DFT results

* Mn3 Mo1 O8 [P2/m, monoclinic], -1% biaxial strain in the (001) plane: PBE V/N 9.8 A^3/atom
* Ga1 S8 V4 [F4̄3m, cubic]: CHGNet 0.3.0 (machine-learned potential) V/N 17.6 A^3/atom; vs measured: volume = 17.34 Å³/atom (diffraction)
* rhombohedral lanthanum oxide fluoride: PET-OMAD-S+D3(BJ) (machine-learned potential) B0 119 GPa
* Ge2 Mn3 Sc3 Si1 [P6̄2m, hexagonal]: PBE E_f -0.62 eV atom⁻¹
* Au [Im-3m]: r2SCAN V/N 17.9 A^3/atom; vs measured: Au (Fm-3m): volume = 16.88 Å³/atom (293 K, diffraction)
* titanium(III) nitride (TiN), -0.75% biaxial strain in the (001) plane: AM05 mean density of states in a window of roughly ±0.2 eV centred on EF 0.394 states/eV per atom, average vF 7.461 10⁵ m/s, strain energy Es 2.155 meV atom⁻¹, mean in-plane stress (negative in compression) -5.352 GPa
* Re1 S4 Sn1 [P6̄m2, hexagonal], +3% uniaxial strain along [1-100], other dimensions held: PBE+D3(BJ) mean density of states in a window of roughly ±0.2 eV centred on EF 0.340 states/eV per atom, strain energy Es 7.321 meV atom⁻¹, uniaxial normal stress (compression negative) 4.349 GPa
* Sn3SiO8 [Cmmm], at 20 GPa: PBE hole conductivity effective mass (directional harmonic mean) 1.454 m₀
* ZnO, sheet, +0.75% biaxial strain in its plane: r2SCAN electron affinity χ 3.21 eV
* In1 O3 Sc1 [R3̄, rhombohedral], +1% biaxial strain in the (0001) plane, other dimensions held: PBEsol calculated smallest direct gap 2.917 eV
* HfZrSe3Te [P3m1], -1.5% biaxial strain in the (0001) plane: r2SCAN+D3(BJ) V/N 26.0 A^3/atom
* ottemannite ditin trisulfide, +3% biaxial strain in the (010) plane: LDA hole conductivity effective mass (directional harmonic mean) 0.774 m₀, strain energy Es 6.462 meV atom⁻¹, mean in-plane stress (negative in compression) 1.419 GPa
* Co1 Ir1 Ru2 [P3m1, trigonal], +2% biaxial strain in the (0001) plane: r2SCAN magnetic moment 0.53 Bohr magnetons per atom
* rutile tantalum(IV) oxide, at 6 GPa: HSE06 calculated band-gap energy 0.00 eV; vs measured: TaO2 (P42/mnm): band gap = 0.3 eV (film, spectroscopic ellipsometry)
* Ba2 Bi1 O6 Ta1 [R3̄, rhombohedral], +0.8% biaxial strain in the (0001) plane: PBEsol strain energy Es 1.462 meV atom⁻¹, mean in-plane stress (negative in compression) 1.850 GPa
* As5 Ga6 Sb1 [Cm, monoclinic]: rSCAN (remark: doubtful: it includes the strain energy of another functional's geometry) E_f -0.40 eV atom⁻¹
* Mo1 Se2 Te2 W1 [P6̄m2, hexagonal]: PBE (remark: doubtful) me* 0.48 m₀
* Hf1 Mo1 N4 Zr2 [Pmm2, orthorhombic]: PBEsol crystal density 9.500 g/cm3, mean nearest-neighbour (NN) spacing 2.203 Å, lattice constant a 3.155 Å, lattice parameter b 4.493 Å, unit cell dimension c 6.324 Å, average Mo-site bond length (6 nearest neighbors) 2.235 Å
* tetragonal germanium(IV) oxide, -1% biaxial strain in the (001) plane: HSE06@PBE calculated smallest direct gap 3.051 eV; vs measured: unstrained GeO2 (rutile, P42/mnm): band gap = 4.68 eV
* As1 B1 Ga1 Sb1 [R3m, rhombohedral]: r2SCAN+rVV10 E_f 0.24 eV atom⁻¹
* C2 Nb1 Ti1 [P4/mmm, tetragonal]: PBEsol E_f -0.81 eV atom⁻¹
* Ge2 Sb1 Sc1 Te5 [P3m1, trigonal]: rVV10 V/N 30.5 A^3/atom
* As2 O8 Rb1 V1 [R3̄, rhombohedral]: PBE+U magnetic moment 0.00 Bohr magnetons per atom
* TiTaAl4 [Amm2]: PBEsol lattice constant a 3.969 Å, lattice parameter b 3.898 Å, unit cell dimension c 12.14 Å, crystal density 5.952 g/cm3, mean nearest-neighbour (NN) spacing 2.708 Å, smallest first-neighbour distance of tantalum 2.725 Å